vdW-DF2 run on Hf2NiSi3 (space group Fmmm, no. 69) finished: mean atomic volume = 16 A^3/atom
DFT (r2SCAN) run on TiO2-II (space group Pbcn, no. 60) finished: mean atomic volume = 10 A^3/atom; vs experiment: TiO2 (P42/mnm): volume = 10.39 Å³/atom (diffraction)
SevenNet-0+D3(BJ) (machine-learned potential) run on Ca5N2SeS (space group Cm, no. 8) finished: mean atomic volume = 21 A^3/atom
DFT-PBEsol run on Sr2FeNbO6 (space group C2/m, no. 12), uniaxial ε_[010] = +2.4%, ε_⊥ = 0 (remark: not the ground state) finished: density of electronic states g(E) within roughly 0.2 eV on either side of the Fermi level = 0.129 states/eV per atom, spin polarization near the Fermi level = 9.38 %, largest local magnetic moment (spin contribution) = 3.863 μ_B, strain-induced change in total energy = 5.377 meV per atom, σ_uniaxial (tensile > 0) = 5.923 GPa
GW (G₀W₀@PBEsol) run on Hf2GeSiO8 (space group P-4m2, no. 115) finished: theoretical minimum direct band gap = 5.418 eV
hybrid DFT (HSE06) run on Tl4SiGeS10 (space group P1), on the lattice of In4SiGeS10 finished: CBM effective mass = 0.28 m₀
DFT (r2SCAN) run on Sr2Fe3O5 (space group Cmmm, no. 65) finished: heat of formation = -2.0 eV/atom
hybrid DFT (HSE06) run on LiAgScAlSe4 (space group Ama2) finished: heat of formation = -1.1 eV/atom